First-principles data

Compound, Symmetry, Functional, Remark, Result, observed
orthorhombic Zn₂TaN₃, Cmc2₁, DFT-HSE06, without LO-TO splitting, highest optical phonon frequency at Γ 866 1/cm, -
cubic Hf₄BN₃, Pm3̄m, G0W0@r²SCAN, -, "G0W0 quasiparticle lifetime of electrons 2 eV above the Fermi level 9.9 fs; electron λ_inel (2 eV, G₀W₀) 7.6 nm; electron λ_inel (5 eV, G₀W₀) 1.3 nm; G0W0 hole lifetime at 2 eV 13.1 fs; inelastic mean free path (IMFP) of 2 eV holes from G₀W₀ 6.8 nm", -
tetragonal MgHfN₂, I4₁/amd, DFT-r2SCAN, -, r2SCAN BTE mean free path Λ50 at 50% thermal conductivity accumulation at 300 K 248.5 nm; r2SCAN four-phonon scattering fraction for heat-carrying modes at 300 K 11.38 %, -
rhombohedral CaUO₄, -, DFT-HSE06, -, highest Γ-point phonon frequency without LO–TO splitting (HSE06) 727 1/cm; dS/dΩ of the strongest Raman line with ω > 50 cm⁻¹ (HSE06) 853.4 10⁻⁹ per cm and steradian; HSE06 Raman efficiency summed over all non-longitudinal modes above 50 cm⁻¹ 1664.2 10⁻⁹ per cm and steradian; fraction of the total integrated Raman intensity in the strongest peak (HSE06) 51 %; frequency of the highest-intensity Raman-active mode at the HSE06 level 530 1/cm, highest zone-centre phonon 696 cm⁻¹ (Raman spectroscopy)
wurtzite-stannite Cu₂CdGeS₄, Pmn2₁, phonons at Γ and the response to a field (r²SCAN), -, AMSET input static dielectric constant ε0 10.3; effective phonon energy for polar optical scattering 30 meV, -
Cd2Mn3O8, C2/m, DFT-r2SCAN, with a line 81% as strong at 492 cm⁻¹, position of the strongest infrared absorption line 414 1/cm, -
orthorhombic Fe₃B(0 0 1), Pnma, DFT-r2SCAN, -, vacuum work function 4.42 eV, -
orthorhombic ScSbTe₃, Pnma, r²SCAN+rVV10, -, formation enthalpy -0.76 eV/atom, -